We ran MACE-MPA-0 (machine-learned potential) on rhombohedral barium titanium oxide and found that its atomic volume is 13.5 Å3/atom. Experiment gives it a volume of 12.85 Å³/atom (diffraction).
We ran PBEsol on tetragonal RuNb (pressure: 6 GPa) (remark: without LO-TO splitting) and found that its maximum zone-center phonon frequency (no LO-TO splitting) is 168 cm^-1.
When Ti2WTa4C7 (space group Cm) (biaxially strained by -2.4% in the (001) plane, cell otherwise fixed) is calculated with PET-OMAD-S (machine-learned potential), the strain energy Es is 26.75 meV atom⁻¹ and the direction-averaged in-plane stress σip (positive for tension) is -17.87 GPa.
When AlScBN3 (space group P3m1) is calculated with PBE, the conduction-band effective mass is 0.87 m_e.
When Pt2LaGeAs (space group Pmm2) is calculated with PET-MAD-S 1.6 (machine-learned potential), the atomic volume is 19.6 Å3/atom.
When Co2CdO3 (space group C2/m) (+2% isotropic strain within the (001) plane) is calculated with PBE, the net spin moment is 0.00 Bohr magnetons per atom.
When BaAl2ZrO6 (space group P4/mmm) is calculated with PBEsol, the atomic volume is 10.4 Å3/atom.
We ran r²SCAN on Au2In (space group P63/mmc) (remark: doubtful: it includes the strain energy of another functional's geometry) and found that its formation energy per atom is -0.11 eV atom⁻¹.
When GaInO3 (space group Cm) (+2% [010] uniaxial strain, lateral dimensions fixed) is calculated with HSEsol, the calculated energy band gap is 2.64 eV. Measurements on unstrained GaInO3 (β-Ga2O3 type, C2/m) find a band gap of 3.3 eV (approximate).
We ran PET-MAD-S 1.6+D3(BJ) (machine-learned potential) on ordered Ga0.5Al0.5P0.25As0.75 (space group Amm2) and found that its atomic volume is 21.9 Å3/atom.
We ran r²SCAN on Ca2BiNbO6 (space group Amm2) (on the lattice of Sr2BiNbO6) and found that its mean nearest-neighbor separation is 2.023 angstrom and its avg. NN distance at the Ca site (5 neighbors) is 2.447 angstrom.
We ran r²SCAN on ordered InSe0.125S0.125Te0.75 (space group Cmm2) and found that its atomic volume is 32.1 Å3/atom.